Hg5S4Se [R3m] | vdW-DF-cx | enthalpy of formation: -0.41 eV/atom
Y2InN3 [P-3m1] | DFT (LDA) | effective mass of electrons: 0.40 m_0
Lu-Pd-Ga compound LuPdGa2 [Cmmm] | DFT-r2SCAN | density of states N(E) averaged over approximately EF ± 0.2 eV: 0.468 states/eV per atom
Mn-Fe-Pt-Ni compound MnFe2PtNi8 [P4mm] | DFT (LDA) | magnetic moment per atom: 1.17 μB/atom
CSi3O8 [P3m1] | HSE06@PBE | computed E_gap: 7.04 eV
tantalum tin sulfide TaSnS2 [P63/mmc] | DFT-r2SCAN | density of states N(E) averaged over approximately EF ± 0.2 eV: 0.301 states/eV per atom
VNbCSi [R3m] | DFT-PBE | a: 3.040 angstrom | lattice parameter c: 19.46 angstrom | crystal density: 5.884 g cm⁻³ | mean nearest-neighbour distance: 2.225 angstrom
tin antimonide Sn3Sb4 [Fd-3m], at 3 GPa | DFT-HSE06 | computed E_gap: 0.00 eV
Ga4TeSe3 [P3m1], +1.2% uniaxial strain along [11-20] | PBE+rVV10L | harmonic mean of the directional hole effective masses: 0.122 m_0
tantalum niobium telluride TaNbTe4 [P-6m2] | rev-vdW-DF2 | computed E_gap: 0.00 eV
ZrGeO4 [P21/m] | SevenNet-l3i5 (machine-learned potential) | arithmetic mean of the Voigt and Reuss shear moduli: 42.94 GPa | E_Hill: 111.0 GPa | Poisson's ratio (Voigt–Reuss–Hill average): 0.293 | polycrystalline longitudinal elastic wave velocity vl: 5.277 km s⁻¹ | speed of sound (shear waves, polycrystal): 2.856 km s⁻¹ | Debye temperature ΘD from the average sound velocity: 414.7 K
SnSi3C4 [P-43m] | GW (G0W0@PBE) | computed E_gap: 2.46 eV
lanthanum scandium nitride LaSc2N3 [P-3m1], on the lattice of YSc2N3 | MACE-MPA-0 (machine-learned potential) | arithmetic mean of the Voigt and Reuss shear moduli: 117.1 GPa | E_Hill: 296.9 GPa | C11: 344.8 GPa | C12: 123.8 GPa | C13: 153.8 GPa | C33: 368.6 GPa
BaGeCO [P3m1] | DFT-r2SCAN | density of states N(E) averaged over approximately EF ± 0.2 eV: 0.871 states/eV per atom | Fermi velocity averaged over the Fermi surface: 2.332 10⁵ m/s
h-BN [P63/mmc], -0.8% uniaxial strain along [1-100] | GFN1-xTB (tight binding) | average volume per atom: 9.1 Å3/atom; vs lab value: unstrained BN (P63/mmc): volume 9.04 Å³/atom (diffraction)
indium gallium aluminum arsenide In4GaAlAs6 [P3m1], +2.4% biaxial strain in the (0001) plane, other dimensions held | DFT-PBEsol | computed E_gap: 0.00 eV
hafnium zirconium silicide HfZr3Si4 [Pm] | DFT-r2SCAN | density of states N(E) averaged over approximately EF ± 0.2 eV: 0.220 states/eV per atom
zinc-blende SiGe | AM05 | computed E_gap: 0.53 eV; vs lab value: Si0.5Ge0.5 (alloy, amorphous): optical gap 1.45 eV (film, hydrogenated a-Si,Ge:H, about 50 at.% Ge, glow discharge, Tauc plot)
Ga4AlPAs4 [Cm] | DFT-PBEsol | computed E_gap: 0.94 eV
Bi2Te2Se, two-dimensional structure | WC | effective mass of electrons: 0.09 m_0
VO2 [I4/m] | DFT-PBE | a: 10.12 angstrom | lattice parameter c: 2.846 angstrom | crystal density: 3.782 g cm⁻³ | mean nearest-neighbour distance: 1.847 angstrom | minimum first-shell distance around O: 1.832 angstrom | maximum distance from O to its first-shell neighbors: 2.102 angstrom; vs lab value: a = 8.476, c = 3.824 Å (VO2 (A_H)); VO2 (monoclinic, P21/c): density 4.65 g/cm³ (X-ray density)
sodium phosphide NaP [P4/mmm] | DFT-PBEsol (remark: doubtful) | Fermi velocity averaged over the Fermi surface: 11.54 10⁵ m/s
alpha-Si3N4 [P31c] | DFT-PBE | computed Eg^dir: 4.753 eV; vs lab value: optical gap 5.6 eV (powder, diffuse reflectance edge)
RbTi2CP [P4mm] | DFT-PBEsol | C11: 126.6 GPa | C12: 70.32 GPa | C13: 16.10 GPa | C33: 58.96 GPa | C44: 0.05 GPa